Simulation summary

Formula & Space group & System & Functional & Result & expt. \\
\hline
Sr2HfTiO6 & Amm2, No. 38 & - & GGA-PBE & lattice constant a 8.001 Å; lattice constant b 5.765 Å; lattice constant c 5.819 Å; density 6.156 g/cm³; mean distance to the nearest neighbour 2.087 Å; shortest distance from O to its first shell of neighbours 1.859 Å & - \\
SrZn2Sb2 & P-3m1, No. 164 & under uniaxial strain of +1.5% in the [11-20] direction & r²SCAN & lattice constant a 4.516 Å; lattice constant c 7.710 Å; density 5.581 g/cm³; mean distance to the nearest neighbour 2.836 Å; shortest distance from Zn to its first shell of neighbours 2.707 Å; longest distance from Zn to its first shell of neighbours 2.789 Å & unstrained SrZn2Sb2 (P-3m1): a = 4.503, c = 7.721 Å (polycrystal) \\
V2TaNbO8 & C2/m & +1.5% biaxial strain in the (100) plane & LDA & lattice constant a 9.100 Å; lattice constant b 5.964 Å; lattice constant c 4.713 Å; density 6.541 g/cm³; mean distance to the nearest neighbour 1.965 Å; shortest distance from O to its first shell of neighbours 1.960 Å & - \\
ReTe2 & Pa-3, No. 205 & - & GGA-PBE & lattice constant a 6.565 Å; density 10.36 g/cm³; mean distance to the nearest neighbour 2.708 Å; shortest distance from Te to its first shell of neighbours 2.708 Å; longest distance from Te to its first shell of neighbours 3.014 Å & ReTe2 (orthorhombic, Pbca): density 9.712 g/cm³ (calculated from lattice constants) \\
Y5Mn4Rh11B4 & P4/mmm & - & GGA-PBE & lattice constant a 4.163 Å; lattice constant c 20.83 Å & - \\
trigonal BaSi2 & - & at a pressure of 1 GPa & GGA-PBEsol & lattice constant a 4.031 Å; lattice constant c 5.161 Å; density 4.426 g/cm³; mean distance to the nearest neighbour 2.687 Å; shortest distance from Ba to its first shell of neighbours 3.266 Å; longest distance from Ba to its first shell of neighbours 3.266 Å & BaSi2 (high-pressure form, EuGe2 type, P-3m1): a = 4.047, c = 5.33 Å (X-ray diffraction), density 4.26 g/cm³ \\
argutite (GeO2) & - & under uniaxial strain of +0.75% in the [001] direction & GGA-PBEsol & lattice constant a 4.414 Å; lattice constant c 2.909 Å; density 6.131 g/cm³; mean distance to the nearest neighbour 1.892 Å; shortest distance from O to its first shell of neighbours 1.892 Å; longest distance from O to its first shell of neighbours 1.911 Å & unstrained GeO2 (rutile type, P42/mnm): a = 4.397, c = 2.862 Å; unstrained GeO2 (rutile, P42/mnm): density 6.2777 g/cm³ (298 K, X-ray density) \\
Si5Ge3Sn2 & R3m, No. 160 & -1.5% (0001) biaxial strain & GGA-PBE & lattice constant a 4.029 Å; lattice constant c 50.53 Å; density 4.178 g/cm³; mean distance to the nearest neighbour 2.443 Å; shortest distance from Sn to its first shell of neighbours 2.533 Å; longest distance from Sn to its first shell of neighbours 2.676 Å & - \\
MoB & I41/amd, No. 141 & -2.4% (001) biaxial strain & LDA & lattice constant a 3.016 Å; lattice constant c 17.12 Å; density 9.106 g/cm³; mean distance to the nearest neighbour 2.036 Å; shortest distance from B to its first shell of neighbours 1.819 Å; longest distance from B to its first shell of neighbours 1.819 Å & unstrained MoB (MoB type, I41/amd): a = 3.11 Å; unstrained MoB (α, tetragonal, I41/amd): density 8.77 g/cm³ \\
NbMoN2 & P-6, No. 174 & - & GGA-PBEsol & lattice constant a 5.127 Å; lattice constant c 5.740 Å; density 8.268 g/cm³; mean distance to the nearest neighbour 2.041 Å; shortest distance from Nb to its first shell of neighbours 2.013 Å; longest distance from Nb to its first shell of neighbours 2.149 Å & - \\
TaW2 & Fmmm, No. 69 & -1.2% (001) biaxial strain & GGA-PBE & lattice constant a 3.177 Å; lattice constant b 4.519 Å; lattice constant c 13.78 Å; density 18.42 g/cm³; mean distance to the nearest neighbour 2.746 Å; shortest distance from W to its first shell of neighbours 2.737 Å & - \\
MoReSe4 & P-6m2, No. 187 & at a pressure of 6 GPa & PBE+D3(BJ) & lattice constant a 3.179 Å; lattice constant c 12.18 Å; density 9.322 g/cm³; mean distance to the nearest neighbour 2.507 Å; shortest distance from Re to its first shell of neighbours 2.513 Å; longest distance from Re to its first shell of neighbours 2.513 Å & - \\